Simulation summary

Task: estimate the r2SCAN+rVV10 result for Co₃Pd₂Ge₃ (space group P3m1) (remark: doubtful).
Answer: local orbital moment on the most magnetic species 0.072 μ_B

Q: What does LAK give for In2O (space group Imma) (remark: doubtful: it includes the strain energy of another functional's geometry)?
A: The formation energy from the elements is -0.66 eV/atom.

Q: What does TM give for TaRh2Al5 (space group Cm)?
A: The calculated VBM–CBM gap is 0.00 eV.

Q: What does BEEF-vdW give for CaSn2Te3 (space group P-3m1) (remark: without LO-TO splitting)?
A: The highest phonon wavenumber at q = 0 (without LO–TO splitting) is 175 cm⁻¹.

Task: estimate the HSE06 result for Co₃AgAl₄ (space group P4/mmm) (at 1.5 GPa).
Answer: calculated VBM–CBM gap 0.00 eV

Q: What does WC give for Cr₃Au (space group Pm3̄n)?
A: The calculated VBM–CBM gap is 0.00 eV.

Q: What does r²SCAN give for ordered Nb₂In₀.₅Ga₀.₅C (space group P6̄m2)?
A: The formation energy from the elements is -0.60 eV/atom.

Q: What does rev-vdW-DF2 give for SeTe (space group C2/m) (-2% biaxial strain in the (001) plane)?
A: The DOS near EF (about ±0.2 eV) is 0.288 states/eV per atom, the ⟨vF⟩ is 8.035 10⁵ m/s, the strain energy per atom is 3.822 meV/atom and the mean in-plane normal stress in the tension-positive convention is -1.120 GPa.

Task: estimate the BEEF-vdW result for Mn₃Se₄ (space group Fd3̄m).
Answer: formation energy from the elements -0.49 eV/atom

Task: estimate the WC result for BaSn₂Te₃ (space group P3̄m1) (ordered, space group P3m1, 17% unlike pairs) (remark: doubtful: it includes the strain energy of another functional's geometry).
Answer: formation energy from the elements -0.74 eV/atom

Q: What does PBEsol give for Pb4S2SeTe (space group R3m)?
A: The formation energy from the elements is -0.49 eV/atom.

Task: estimate the PBEsol+D3 result for ordered Mg₂SI₁.₅Br₀.₅ (space group Cm) (in the Mg₄Se₂I₃Br lattice).
Answer: harmonic mean of the directional hole effective masses 0.557 m₀

Q: What does HSE06 give for Pb₃STe₂ (space group Immm) ((010)-plane biaxial strain: +3%) (remark: doubtful)?
A: The electron effective mass m* is 0.17 m₀.

Task: estimate the EAM (force field) result for Ti₃MoCu₂ (space group P3̄m1).
Answer: elastic stiffness constant C44 33.25 GPa, Hill-averaged Poisson ratio 0.332, polycrystalline P-wave velocity 5.118 km/s, aggregate shear-wave velocity VS 2.567 km/s and Debye temperature ΘD from the average sound velocity 342.6 K

Task: estimate the PBEsol result for La₄Ni₃PtO₁₀ (space group P1̄) ((001)-plane biaxial strain: -3%).
Answer: average volume per atom 12.2 Å³/atom

Q: What does HSE06 give for GaAl₆BN₈ (space group P3m1)?
A: The electron effective mass m* is 0.33 m₀.

Q: What does HSE06+D3 give for C₆H₁₂N₂O₄ (space group P1̄) (at 4 GPa)?
A: The lattice parameter a is 4.812 angstrom, the length of lattice vector b is 5.388 angstrom, the c is 6.800 angstrom, the crystallographic density Dx is 1.722 g/cm3, the mean nearest-neighbour distance is 1.111 angstrom and the shortest center-to-vertex distance in the N coordination polyhedron is 1.025 angstrom.
When C6H12N2O4 (P-1) is measured, a = 5.068, b = 5.592, c = 7.247 Å (single crystal, 120 K, single-crystal X-ray diffraction, on the paper's own axes).

Q: What does WC give for HfSiC₂ (space group P6₃mc)?
A: The harmonic mean of the directional hole effective masses is 1.104 m₀.

Q: What does r²SCAN give for Rb₂MgH₄ (space group I4/mmm)?
A: The calculated direct gap Eg,dir is 4.095 eV.

Q: What does OFR2 give for La2NiCu (space group Fm-3m)?
A: The DOS near EF (about ±0.2 eV) is 0.920 states/eV per atom and the ⟨vF⟩ is 3.630 10⁵ m/s.

Task: estimate the r²SCAN result for Ba₂GaNbO₆ (space group P4/mmm) (-1.6% axial strain in the [100] direction) (remark: without LO-TO splitting).
Answer: highest phonon wavenumber at q = 0 (without LO–TO splitting) 681 cm⁻¹

Q: What does OFR2 give for Hf₃Mn₂Ag (space group P4/mmm) (at 5 GPa)?
A: The average volume per atom is 16.1 Å³/atom.

Task: estimate the PET-OMAD-S (machine-learned potential) result for 33R-SiC (space group R3m) ((101̄0)-plane biaxial strain: +1.2%).
Answer: average volume per atom 10.6 Å³/atom
In the lab, unstrained SiC (P3m1) shows a volume of 10.33 Å³/atom (diffraction).

Q: What does HSE06 give for Sc₃CP (space group Cmcm)?
A: The DOS near EF (about ±0.2 eV) is 0.495 states/eV per atom, the G_VRH is 81.32 GPa, the VRH Young's modulus is 197.3 GPa, the Hill-averaged Poisson ratio is 0.213, the polycrystalline P-wave velocity is 7.903 km/s and the aggregate shear-wave velocity VS is 4.772 km/s.

Q: What does PBEsol give for InF₃ (space group R3̄c) ((0001)-plane biaxial strain: -2%) (remark: doubtful: the pseudopotential, basis or grid may have caused an error)?
A: The average volume per atom is 14.5 Å³/atom.
Experimentally, unstrained InF3 (R-3c) has a volume of 15.19 Å³/atom (diffraction).

Task: estimate the r²SCAN result for NaZrPO₅ (space group C2/c) ((001)-plane biaxial strain: +3.6%).
Answer: strong-absorption edge at α = 10 × 10⁴ cm⁻¹ 5.145 eV, R(589 nm) 8.243 %, real refractive index (589 nm) 1.806, extinction coefficient κ (λ = 589 nm) 0.000 and real refractive index (193 nm) 1.566

Q: What does r²SCAN give for ordered Ga₁.₅Al₁.₅N₂P (space group P3m1)?
A: The average volume per atom is 13.6 Å³/atom.

Q: What does LDA give for TiSeS₄ (space group P2/m) (remark: doubtful: it relaxed to a cell whose proportions differ from the given one's by over 8%)?
A: The average volume per atom is 18.7 Å³/atom.

Task: estimate the rev-vdW-DF2 result for HfTa2Pt2S10 (space group C2/m) (at 3 GPa).
Answer: R(589 nm) 38.67 %, real refractive index (589 nm) 3.218, extinction coefficient κ (λ = 589 nm) 1.788, real refractive index (193 nm) 2.222 and extinction coefficient κ (λ = 193 nm) 1.655

Q: What does PBEsol+DMFT give for MoAu₃Te₄ (space group P4̄3m) (in the MoCu₃Te₄ lattice)?
A: The calculated VBM–CBM gap is 0.00 eV.

Q: What does r2SCAN+D3(BJ) give for C6H4N2Se (space group P21/c) (remark: doubtful)?
A: The electron effective mass m* is 2.66 m₀.

Q: What does r²SCAN give for NiSc (space group Pm3̄m)?
A: The crystallographic density Dx is 5.523 g/cm3, the mean nearest-neighbour distance is 2.725 angstrom, the lattice parameter a is 3.147 angstrom and the mean distance d_avg of the 8 nearest atoms from the Sc site is 2.725 angstrom.
In experiments on NiSc (Pm-3m), a = 3.171 Å (polycrystal, X-ray diffraction).